Computed values

With DFT-PBEsol, we obtain for Tl6WO12 (R-3) (on the lattice of Bi6WO12) a density of states within about 0.4 eV of the Fermi energy of 0.449 states/eV per atom. In experiments on Zr2Si (I4/mcm), the formation enthalpy is -210 kJ/mol (298 K). Calculations on Zr2Si (P4/nmm) with PET-MAD-S 1.6 (machine-learned potential) yield a formation energy from the elements of -0.70 eV atom⁻¹. With WC, we obtain for AuCu2Ag (I-4m2, No. 119) a V/N of 14.3 Å³/atom. Calculations on FeBi2 (I4/mcm) (spins up-up-down-down) with DFT-PBEsol yield a nearest-neighbor distance averaged over all atoms of 2.889 Å. Calculations on ordered W0.5Mo0.5Se0.75Te1.25 (P3m1, No. 156) with r2SCAN+rVV10 (remark: doubtful: two programs disagree under rev-vdW-DF2) yield a harmonic average of the effective mass of holes over crystal directions of 1.773 m_e. Experiment gives unstrained Nb2O5 (amorphous) a band gap of 3.4 eV. With hybrid DFT (HSE06), we obtain for N-Nb2O5 (C2/m) (-2.4% biaxial strain in the (001) plane) a calculated band gap of 3.36 eV. Calculations on Hf2TiPd4As4 (Pm, No. 6) with PET-OMAD-S (machine-learned potential) (remark: without LO-TO splitting) yield an ω_max(Γ) of 281 cm-1. Calculations on Ba2BiTaO6 (C2/m, No. 12) with DFT-PBEsol yield an energy relative to the Fm-3m phase of -25.48 meV atom⁻¹. With DFT-PBEsol, we obtain for Al2Te3 (I4_1md, No. 109) (+2.4% uniaxial strain along [110]) a strain energy of 0.674 meV atom⁻¹ and a uniaxial stress σ (positive in tension) of 0.298 GPa. Calculations on PdNO2F6 (Cmmm) with MN15-L yield a density of states within about 0.2 eV of the Fermi energy of 0.517 states/eV per atom, a spin polarisation near the Fermi level of -93.32 % and a maximum site-projected spin moment of 0.408 μ_B. With DFT (r2SCAN), we obtain for Na3LuCl6 (R3, No. 146) a V/N of 25.5 Å³/atom. Calculations on Ta2Ir5RuC4 (I4/mmm, No. 139) with MACE-MPA-0 (machine-learned potential) yield a formation energy from the elements of 0.64 eV atom⁻¹. In experiments on BaIn2O4 (P21/c), the volume is 14.68 Å³/atom (diffraction). Calculations on BaIn2O4 (R-3m, No. 166) with r2SCAN+D3(BJ) yield a V/N of 17.1 Å³/atom. With SevenNet-l3i5 (machine-learned potential), we obtain for UReB3 (P6_3/mmc, No. 194) (+3.6% biaxial strain in the (0001) plane) a min. optical phonon freq. at Γ (imag. as negative) of 90.23 cm-1. With PET-MAD-S 1.6 (machine-learned potential), we obtain for In3AuSb4 (P4/mmm, No. 123) a formation energy from the elements of -0.01 eV atom⁻¹. As measured, unstrained ScCuO2 (phase not stated) has an optical gap of 3.3 eV. With hybrid DFT (HSE06), we obtain for 2H-ScCuO2 (P63/mmc) (+3% shear strain between [11-20] and [1-100]) a calculated band gap of 3.65 eV. Calculations on ordered MgZr0.5Ti0.5O3 (P4/mmm, No. 123) with revTPSS yield a formation energy from the elements of -2.50 eV atom⁻¹. With DFT-PBEsol, we obtain for SnGe4SiN8 (Pm) (+1.8% shear strain between [100] and [010]) an electron effective mass of 0.26 m_e. Calculations on Hf3GeO (Cmcm, No. 63) (-1.2% uniaxial strain along [100]) with DFT-PBEsol yield a power reflection coefficient at 589 nm of 49.33 %, a 589 nm refractive index of 3.143, an imaginary refractive index (589 nm) of 2.765, a 193 nm refractive index of 1.812 and an imaginary refractive index (193 nm) of 1.871. With DFT-PBEsol, we obtain for RbCuF6 (R-3, No. 148) (remark: doubtful) an ε_s of 6.4. Calculations on Zr3HfCN3 (P4/mmm, No. 123) with DFT (LDA) yield a density of states within about 0.2 eV of the Fermi energy of 0.290 states/eV per atom. With hybrid DFT (HSE06), we obtain for RbScS2 (P6_3/mmc, No. 194) (on the lattice of CsScS2) a nearest-neighbor distance averaged over all atoms of 2.833 Å and an average distance from the Rb site to its 6 nearest neighbors of 3.393 Å. With DD-r2SCANH, we obtain for CBrN (Pmmn) (-1.6% biaxial strain in the (010) plane) a calculated band gap of 8.59 eV. With DFT (r2SCAN), we obtain for YFeTl5 (I4/mmm) a V/N of 25.1 Å³/atom.